With optB88-vdW, we obtain for TaSi2 (Fddd, #70) a DOS near E_F (about ±0.2 eV) of 0.269 states/eV per atom.
Calculations on Mo2WTiSi4 (Pmm2, #25) with BEEF-vdW yield a DOS near E_F (about ±0.2 eV) of 0.483 states/eV per atom.
With r²SCAN+SOC, we obtain for Ti2MoAlN2 (Imm2, #44) (12 GPa) a mean atomic volume of 11.3 Å³ per atom.
With HSE03, we obtain for Sn2GePb5 (Pm, #6) a DOS near E_F (about ±0.2 eV) of 0.151 states/eV per atom.
With HISS, we obtain for Hf2V2CN2 (Imm2, #44) a mean atomic volume of 11.7 Å³ per atom.
Experimentally, MgH2 (Pbcn) has a bulk modulus of 44 GPa (295 K). With PET-OMAD-S (machine-learned potential), we obtain for γ-MgH2 (Pbcn, #60) (input symmetry: Pca21, No. 29) a B_0 of 50 GPa.
With r²SCAN, we obtain for Ga3NPSb (P1, #1) a DOS near E_F (about ±0.4 eV) of 0.097 states/eV per atom.
With r²SCAN, we obtain for Lu2Ti2O7 (C2/m, #12) a mean atomic volume of 14.2 Å³ per atom.
Calculations on MgAg2GeS4 (P-42m) with PBEsol (remark: doubtful) yield a static dielectric constant ε_0 of 9.6.
Calculations on NaLaAuP (F-43m, #216) with MGGAC yield a hole conductivity effective mass (directional harmonic mean) of 0.459 m_e.
Calculations on Mg3HgO4 (P-6m2) with SevenNet-0 (machine-learned potential) yield a B_0 of 116 GPa.
With PBEsol, we obtain for CdIn2SiAs4 (I-42m, #121) a mean atomic volume of 25.9 Å³ per atom.